Computed values

DFT (PBEsol) run on monoclinic Mg2SnGeN4 (#7), +2% uniaxial strain along [001] finished: mh* (harmonic average over directions) = 0.490 m0, total energy per atom referenced to zero strain = 2.815 meV/atom, uniaxial stress (tension positive) = 3.653 GPa
DFT (PBE) run on monoclinic ZrGeSiO6 (#3) finished: a-axis lattice constant = 5.359 Å, b-axis lattice constant = 6.167 Å, c-axis length = 5.690 Å, volumetric mass density = 2.856 g/cc, average distance from each atom to its closest neighbor = 1.708 Å, β angle of the conventional unit cell = 117.1 degrees
DFT-LDA run on SnSi5 (I-4m2) (remark: doubtful: the gap is so narrow that the bands may be inverted) finished: average electron effective mass = 0.27 m0
rVV10 run on rhombohedral Sn3Ge2 (tin germanide) (#166) finished: a-axis lattice constant = 3.374 Å, c-axis length = 39.40 Å, volumetric mass density = 6.429 g/cc, average distance from each atom to its closest neighbor = 3.170 Å
DFT (PBE) run on baddeleyite-type TaNO, -1.5% biaxial strain in the (001) plane finished: average volume per atom = 10.7 Å3/atom [experimental value: unstrained TaNO (P21/c): volume = 10.66 Å³/atom (diffraction)]
GFN1-xTB (tight binding) run on monoclinic Al4PAs3 (#7) (remark: without LO-TO splitting) finished: ω_max(Γ) = 405 cm⁻¹
PET-OMAD-S+D3(BJ) (machine-learned potential) run on ZnGeN2 (R3m) finished: lowest zone-centre optic mode frequency (negative when imaginary) = 117.7 cm⁻¹
SCAN run on hexagonal Ta-Mo-Co compound TaMoCo6 (#187) finished: average volume per atom = 11.3 Å3/atom
SevenNet-l3i5 (machine-learned potential) run on NbAs2O6 (Pbca) finished: formation enthalpy = -1.57 eV/atom
DFT (PBEsol) run on Ba2ZnOsO6 (Fm-3m), at 3 GPa finished: a-axis lattice constant = 7.987 Å, volumetric mass density = 8.163 g/cc, average distance from each atom to its closest neighbor = 2.116 Å, mean Zn-site bond distance (CN = 6) = 2.074 Å [experimental value: Ba2ZnOsO6 (double perovskite, Fm-3m) at ambient pressure: a = 8.098 Å]
HSE06@PBE run on wurtzite AlN (P63mc), -1.5% uniaxial strain along [11-20] finished: theoretical energy gap = 5.65 eV [experimental value: unstrained AlN (hexagonal, P63mc): band gap = 6.28 eV (0 K)]
r2SCAN meta-GGA run on monoclinic AgCoP2O7 (#4) finished: magnetization M = 0.00 μB per atom
DFT (PBE) run on GeMoTe3, 2D form (remark: doubtful) finished: workfunction = 4.83 eV
r2SCAN+rVV10 run on tetragonal WNbSi4 (tungsten niobium silicide) (#123) finished: average volume per atom = 13.9 Å3/atom
DFT (PBE) run on rutile GeO2 finished: average volume per atom = 9.9 Å3/atom [experimental value: volume = 9.22 Å³/atom (diffraction)]
HSE06 hybrid DFT run on trigonal InScO3 (indium scandium oxide) (#156), +1.2% biaxial strain in the (11-20) plane finished: theoretical minimum direct band gap = 3.559 eV